With PBEsol0, we obtain for Mg$_{12}$S$_{10}$TeSe (#5) a theoretical band gap of 4.15 eV.

With DFT-LDA, we obtain for the (101) surface of Ti5ZnSb2 (I4/mcm) (11.4 Å film) a theoretical band gap of 0.00 eV.

Calculations on the (110) surface of SrRhZn (Pnma) (7.7 Å film) with hybrid DFT (HSE06) yield a theoretical band gap of 0.00 eV.

Calculations on Zr$_{6}$PdIn(100) (#139) (film 8.8 angstroms in thickness) with WC yield a theoretical band gap of 0.00 eV.

Calculations on the (11-20) surface of Ga3NPSb (P3m1) (5.6 Å film) with DFT (PBEsol) yield a theoretical band gap of 0.34 eV.

Calculations on rubidium hafnium chloride(10$\bar{1}$1) (#148) (film 11.6 angstroms in thickness) with N12-SX yield a theoretical band gap of 5.69 eV.

Calculations on TiNb$_{5}$Ni$_{6}$ (#71) with DFT (r2SCAN) yield a theoretical band gap of 0.00 eV.

Calculations on In$_{2}$BiTe(001) (#63) (film 6.1 angstroms in thickness) with DFT (PBEsol) yield a theoretical band gap of 0.00 eV.

With DD-r2SCANH, we obtain for Na$_{2}$LiBiO$_{4}$ (#69) a theoretical band gap of 3.11 eV.

With DFT (PBEsol), we obtain for Co4AsP3S4 (Cm) a theoretical band gap of 0.00 eV.

With hybrid DFT (HSE06), we obtain for SnGe$_{7}$C$_{2}$(100) (#119) (film 3.7 angstroms in thickness) a theoretical band gap of 0.00 eV.

Calculations on ZrTi$_{2}$Fe$_{2}$Cu (#107) with N12 yield a theoretical band gap of 0.00 eV.

Calculations on Ti$_{6}$CoSe$_{2}$(10$\bar{1}$0) (#189) (film 5.9 angstroms in thickness) with hybrid DFT (HSE06) yield a theoretical band gap of 0.00 eV.

Calculations on Pd$_{3}$S$_{2}$(10$\bar{1}$1) (#155) (film 8.7 angstroms in thickness) with DFT (r2SCAN) yield a theoretical band gap of 0.00 eV.

With DFT (PBEsol), we obtain for SrAg$_{2}$Bi$_{2}$ (#129) a theoretical band gap of 0.00 eV.

Calculations on Pb$_{4}$SnTe$_{5}$(110) (#139) (film 9.6 angstroms in thickness) with DFT (PBEsol) yield a theoretical band gap of 0.60 eV. As measured, Pb0.8Sn0.2Te (alloy, Fm-3m) has a band gap of 0.21 eV (300 K, p-type, near-surface region, from extrapolation of capacitance curve, electrolyte capacitance-voltage).

Calculations on Ba$_{2}$Pd$_{4}$As$_{2}$BiSb (#63) with DFT (PBEsol) (remark: doubtful: it relaxed to a cell whose proportions differ from the given one's by over 8%) yield a theoretical band gap of 0.00 eV.

With hybrid DFT (HSE06), we obtain for Mg$_{2}$Pt(101) (#140) (film 6.3 angstroms in thickness) a theoretical band gap of 0.00 eV.

Calculations on β-lutetium pyrosilicate with DFT (r2SCAN) yield a theoretical band gap of 5.28 eV. Experimentally, it has an optical gap of 7.15 eV (10 K, exciton peak in synchrotron VUV luminescence excitation).

Calculations on BiTeS(010) (#12) (film 6.4 angstroms in thickness) with DFT (r2SCAN) yield a theoretical band gap of 0.00 eV.

With hybrid DFT (HSE06), we obtain for the (10-10) surface of Fe3As (P63/mmc) (8.7 Å film) a theoretical band gap of 0.00 eV.

With TASK, we obtain for a (001) film of AgBS2 (about 9 Å thick (on the ordered crystal's own axes), with O for the outermost S) a theoretical band gap of 2.65 eV.

With r2SCAN+D3(BJ), we obtain for CuC4N2H4Cl2 (C2/m) a theoretical band gap of 1.10 eV.

Calculations on ScCuOS(100) (#129) (film 10.8 angstroms in thickness) with DFT (r2SCAN) (remark: doubtful: the cells may differ in a second way, such as a distortion that only some of them made, so their differences needn't come from the stated change) yield a theoretical band gap of 1.87 eV.